Calculated properties

We ran PBEsol on the W-Ta-Mo compound W12TaMo in P-1, No. 2 and found that its density of states within about 0.4 eV of the Fermi level is 0.436 states/eV per atom, its shear modulus (Hill average) is 148.7 GPa, its Young's modulus (Hill average) is 385.3 GPa, its highest zone-centre vibration of the computed cell is 253.4 cm⁻¹, its energy of mixing from W6Mo and W6Ta in the C2/m structure is -10.51 meV/atom and its Poisson's ratio (Hill average) is 0.295.

When Mg3Zn3Se5O in R3 is calculated with RPBE, the calculated widest gap near the Fermi level is 1.620 eV and the calculated gap between filled and empty levels is 1.620 eV.

When Zn substituting for Ni (site 2 of 2) in RuCoNi2Si8 in P2/m (1 in 4) is calculated with PBE, the substitution energy is 2.4 eV.

When a two-dimensional crystal of ε-MoO3 (number of layers: 1) is calculated with vdW-DF-cx, the electron affinity is 6.7 eV. In experiments on MoO3 (Pnma), the electron affinity is 6.4 eV.

When neutral antisite Nb on the Hf sublattice in HfNb3N4 (hafnium niobium nitride) in Imm2, No. 44 (32-atom simulation cell) is calculated with PBEsol, the mean outward shift of the defect site's first shell of neighbours is -0.017 Å and the largest shift of a host atom is 0.020 Å.

When the (100) surface of Ga3AsSb2 in I-4m2, No. 119 (8.5-Å-thick slab) is calculated with PBE (remark: doubtful: it includes the strain energy of another functional's geometry), the surface energy is 0.5 J/m².

We ran PBE+D3 on the (110) surface of NaAgO (sodium silver oxide) in I4/mmm, No. 139 (13.2-Å-thick slab) and found that its ionization potential is 3.8 eV.

We ran optB86b-vdW on a two-dimensional crystal of 2H ε-GaSe (number of layers: 1) and found that its electron affinity is 4.0 eV. In the lab, GaSe (phase not stated) shows an electron affinity of 3.35 eV.

When the (001) surface of CrB-type NbB (7.9-Å-thick slab) is calculated with vdW-DF-C09 (remark: doubtful), the density of states within about 0.2 eV of the Fermi level is 0.287 states/eV per atom.

When a two-dimensional crystal of BiSbSe2Te in R3m, No. 160 (number of layers: 1) is calculated with HSE06 (remark: doubtful), the electron affinity is 4.7 eV.

We ran rSCAN on the (001) surface of W3Ge2Si4 in C2/m, No. 12 (18.0-Å-thick slab) and found that its density of states within about 0.2 eV of the Fermi level is 0.354 states/eV per atom.

We ran PBE on PdPBr in P212121, No. 19 and found that its formation energy is -0.2 eV per atom.

We ran HSE06 on the (010) surface of Al3GaPSb3 in Cm, No. 8 (6.3-Å-thick slab) (remark: doubtful: the step to a band edge, which was taken from another method's bands, may not hold here) and found that its calculated smallest direct gap is 0.632 eV.

When a neutral Si vacancy in beta-Y2Si2O7 in C2/m, No. 12 (33-atom simulation cell) is calculated with SCAN, the calculated widest gap near the Fermi level is 2.272 eV and the calculated gap between filled and empty levels is 1.090 eV.

We ran HSE06 on a (001) film of HfPdSi (about 11 Å thick, with Pb for the outermost Si) (remark: doubtful: this k-mesh is coarse for a metal) and found that its work function is 4.1 eV.

We ran PBE on the (11-20) surface of δ-WN in P-6m2, No. 187 (8.6-Å-thick slab) and found that its surface energy is 1.6 J/m².

When the (001) surface of Mo2CoS4 (molybdenum cobalt sulfide) in C2/m, No. 12 (16.1-Å-thick slab) is calculated with PBE, the surface energy is 1.9 J/m².

We ran HSE06@PBE on a two-dimensional crystal of MoWSTe3 in Cm, No. 8 (3L) and found that its calculated smallest direct gap is 1.053 eV.

When the (10-10) surface of wurtzite CdS (10.7-Å-thick slab) is calculated with HSE06@PBE, the ionization potential is 6.6 eV. In experiments on CdS (P63mc), the ionisation energy is 7.21 eV.

When a two-dimensional crystal of In2TeSe in R3m, No. 160 (2L) is calculated with PBEsol+D3, the calculated band gap is 0.7 eV.

When the (100) surface of Ga2S2Se in Imm2 (7.5 Å film) is calculated with LDA (remark: doubtful: it includes the strain energy of another functional's geometry), the surface energy is 0.5 J/m².

When SnSeS in Imma, No. 74 is calculated with HSE06@PBE, the calculated widest gap near the Fermi level is 1.116 eV and the calculated gap between filled and empty levels is 1.116 eV. In the lab, SnSeS (alloy, P-3m1) shows a band gap of 1.59 eV (nanostructure, diffuse reflectance).

When the (10-10) surface of HfZrC2 (hafnium zirconium carbide) in R-3m, No. 166 (5.7-Å-thick slab) is calculated with PBE, the work function is 4.0 eV.

We ran PBE+D3(BJ) on a two-dimensional crystal of ZrGeTe4 in Cmc21, No. 36 (2L) and found that its mean distance to the nearest neighbour is 2.743 Å, its height between the outermost atoms is 15.26 Å and its mean spacing of the layers is 7.858 Å.

We ran PBE on Sn3C2Ge in P3m1 (remark: doubtful: it includes the strain energy of another functional's geometry) and found that its formation energy is 0.8 eV per atom.

We ran MACE-MPA-0+D3(BJ) (machine-learned potential) on Sn2ZrGeSi2N8 in Pm, No. 6 (remark: doubtful: the cell and its end members may not have kept one structure) and found that its energy of mixing from Sn3GeSi2N8 and Zr3GeSi2N8 in the Pm structure is 3.621 meV/atom.

When a neutral S vacancy (site 1 of 5) in Sn4S5Se3 in P3m1, No. 156 (36-atom supercell, referenced to the pure elements) is calculated with PBE+D3(BJ), the formation energy is 1.6 eV.

When the (110) surface of Hf-W-Fe compound HfWFe2 in P4/mmm, No. 123 (8.5-Å-thick slab) is calculated with MACE-MPA-0 (machine-learned potential), the surface energy is 2.1 J/m².

We ran LDA on Sn on the Zr site in Hf2ZrTi2N5 (hafnium zirconium titanium nitride) in R3m, No. 160 (1 out of 4) and found that its substitution energy is 6.7 eV.

When In5PAs3Sb in R3m, No. 160 is calculated with PBEsol (remark: without LO-TO splitting), the highest zone-center phonon frequency is 299 cm⁻¹.

We ran PBEsol on the (001) surface of B11 CuTi (11.7-Å-thick slab) and found that its surface energy is 2.7 J/m².

We ran rev-vdW-DF2 on a two-dimensional crystal of Sn2SeTe in P21/m, No. 11 (number of layers: 1) and found that its calculated band gap is 0.8 eV.